First-principles data

* Hg2H [P-3m1], at the lattice parameters of Ag2H: PBE DOS within ~0.2 eV of EF 0.292 states/eV per atom, average Fermi velocity 11.44 10⁵ m/s
* Cs3Cl2Br [Immm], -3.6% strain along the [100] axis, no transverse cell relaxation: PBEsol minimum optical phonon frequency ω_min at the Γ point (imaginary modes negative) 38.10 1/cm, relative permittivity εr (electronic contribution, averaged over directions) 2.611, polarization-averaged long-wavelength refractive index 1.616
* Mo4Te7S [Cm], +3% biaxial strain in the (001) plane: rev-vdW-DF2 atomic volume 25.7 A^3/atom
* PbSi5C3Ge3 [Cm]: r2SCAN DOS within ~0.4 eV of EF 0.151 states/eV per atom
* demicheleite-(Br) (bismuth thiobromide) [Pnma]: PBE+D3(BJ) minimum optical phonon frequency ω_min at the Γ point (imaginary modes negative) 27.27 1/cm, relative permittivity εr (electronic contribution, averaged over directions) 8.689, polarization-averaged long-wavelength refractive index 2.948
* manganese monoselenide [Pmc21], under uniaxial strain of -3% in the [100] direction: r2SCAN theoretical energy gap 1.88 eV; vs measured: unstrained MnSe (NaCl type, Fm-3m): band gap 2.5 eV
* Ta2Nb3MoC6 [P3m1], -2% biaxial strain in the (11-20) plane: PBEsol lattice constant a 3.097 Å, length of lattice vector c 15.00 Å, density 10.61 g/cm³, average nearest-neighbor distance ⟨dNN⟩ 2.163 Å, distance from tantalum to the closest atom in its first coordination shell 2.160 Å, maximum first-shell Ta–neighbour separation r_max 2.207 Å
* R-manganese(IV) oxide, (001) plane strained biaxially by -1.5%: SevenNet-l3i5 (machine-learned potential) atomic volume 10.6 A^3/atom; vs measured: unstrained MnO2 (Pnma): volume 9.87 Å³/atom (diffraction)
* manganous chloride [P-3m1]: rVV10 (remark: not the ground state) elastic tensor component C44 6.65 GPa, largest local spin magnetic moment μ_spin 4.373 Bohr magnetons
* YScGaN3 [P3m1]: PBEsol total (electronic + ionic) dielectric constant 50.6
* Na5FBr4 [I4/mmm]: SevenNet-0 (machine-learned potential) (remark: without LO-TO splitting) highest optical phonon frequency at Γ 209 1/cm
* CoAuInBi [Pmn21], +3% shear strain between [001] and [010]: PBEsol theoretical energy gap 0.00 eV